Crystal  Symmetry  Case  Theory  Remark  Result  measured
Hf2VSe6  -  isolated sheet, isotropic in-plane strain of -1.2%  WC  -  magnetic moment 0.14 Bohr magnetons per atom  -
L10 FeNi  -  biaxially strained by -1% in the (001) plane  GGA-PBEsol  -  average DOS within approximately ±0.2 eV of the Fermi level 0.629 states/eV per atom; mean Fermi velocity ⟨vF⟩ 4.604 10⁵ m/s; degree of spin polarisation around EF -26.74 %; largest local spin magnetic moment μ_spin 2.510 μ_B; average in-plane stress (σxx + σyy)/2 (tensile > 0) -2.707 GPa  unstrained Fe0.5Ni0.5 (alloy, Fm-3m): ordered moment 2.54 μB (single crystal, for Fe, 300 K, disordered, neutron scattering)
CsRbAgAsCl6  F-43m  -  GGA-PBEsol  -  calculated minimum vertical band gap 2.226 eV  -
SnSi3  P-4m2  -  vdW-DF-cx  -  calculated band gap Eg 0.19 eV  -
SiGe3O8  C2  biaxially strained by -1.6% in the (010) plane  GGA-PBE  -  electron effective mass 0.52 m0  -
Ge3Si5  Pmm2  +1% biaxial strain in the (001) plane  Tersoff (force field)  -  energy relative to the unstrained structure 1.916 meV/atom; average in-plane stress (σxx + σyy)/2 (tensile > 0) 1.453 GPa  -
YSc2Al2P5  R3m  -  MACE-MPA-0 (machine-learned potential)  -  ΔHf -0.97 eV/atom  -
WAlN  P4/nmm  with the lattice vectors of TaAlN  optB88-vdW  -  average DOS within approximately ±0.2 eV of the Fermi level 0.370 states/eV per atom  -
TaMoS3Se  P3m1  -  PBE+D3(BJ)  -  average DOS within approximately ±0.2 eV of the Fermi level 0.411 states/eV per atom  -
Tl3Br2I  P-6m2  -0.5% strain applied along the [0001] axis  GGA-PBEsol  -  energy relative to the unstrained structure 0.072 meV/atom; stress along the uniaxial loading direction (positive for tension) -0.089 GPa  -
m-hafnium oxide  -  biaxially strained by +3% in the (100) plane  PET-OMat-S (machine-learned potential)  -  energy relative to the unstrained structure 24.56 meV/atom; average in-plane stress (σxx + σyy)/2 (tensile > 0) 10.38 GPa  -
HfZr2TiO8  Pmm2  at 10 GPa  GGA-PBE  -  calculated minimum vertical band gap 2.818 eV  -
TlGaSeTe  P-6m2  -  PBE+D3(BJ)  without LO-TO splitting  ω_max(Γ) 280 cm⁻¹  -
NaZnCO3F  P-6m2  -  PBE+D3  -  average volume per atom 11.6 Å³ per atom  -
MnCoGe  P63/mmc  -  GGA-PBE  -  average DOS within approximately ±0.2 eV of the Fermi level 0.749 states/eV per atom; degree of spin polarisation around EF -7.61 %; largest local spin magnetic moment μ_spin 2.381 μ_B  ordered moment 2.4 μB (hexagonal Ni2In-type, for Mn, NMR)
Hf4C3N  Pm-3m  -  PET-OMAD-S (machine-learned potential)  -  bulk modulus B 240 GPa  -